C (Fd-3m), (110) biaxial strain, ε = +2%
functional: GFN1-xTB (tight binding)
volume per atom: 6 A^3/atom
measured: unstrained C (Fd-3m): volume 5.67 Å³/atom (293 K, diffraction)

Ge2InS5Sb, free-standing 2D crystal, biaxial strain ε∥ = +3.6%
functional: LDA
computed minimum direct band gap: 0.773 eV

Hg3In2Pt3 (Pm)
functional: PET-OMat-S (machine-learned potential)
minimum optical phonon frequency ω_min at the Γ point (imaginary modes negative): 27.67 cm^-1

Na4V5O12 (P-3)
functional: PBE+U
formation enthalpy: -2.3 eV per atom

As3Cd2I3Si2 (Cm)
functional: LDA
remark: doubtful
density of electronic states g(E) within roughly 0.2 eV on either side of the Fermi level: 0.218 states/eV per atom

AlLuO6Sc2 (P-6m2), uniaxial strain ∥ [0001]: +3%
functional: GGA-PBEsol
lattice parameter along the a axis: 3.399 Å
c: 12.09 Å
ρ_calc: 5.327 g/cm3
average distance from each atom to its closest neighbor: 2.017 Å
minimum distance from Al to its nearest neighbors: 1.841 Å
largest Al–ligand distance in the first coordination shell: 1.962 Å

CrPSe4, free-standing 2D crystal, biaxial strain ε∥ = +2.4%
functional: GGA-PBEsol
remark: doubtful: the gap is so narrow that the bands may be crossed or inverted
computed bandgap energy: 0.1 eV

GaRu2 (P63/mmc)
functional: MACE-MPA-0 (machine-learned potential)
remark: without LO-TO splitting
highest optical phonon frequency at Γ: 235 cm^-1

AlGaN2 (P3m1), (10-10) biaxial strain, ε = -1.6%
functional: HSE06@PBE
computed minimum direct band gap: 4.009 eV

Cl2KRb (P4/mmm), uniaxial strain ∥ [001]: -1.6%
functional: GGA-PBE
remark: without LO-TO splitting
highest optical phonon frequency at Γ: 174 cm^-1

Sc2ZrN2S2 (P-6m2), on the lattice of In2ZrN2S2
functional: LDA
computed minimum direct band gap: 0.607 eV

O5SnW (Pmn21)
functional: HSE06@PBE
computed minimum direct band gap: 2.839 eV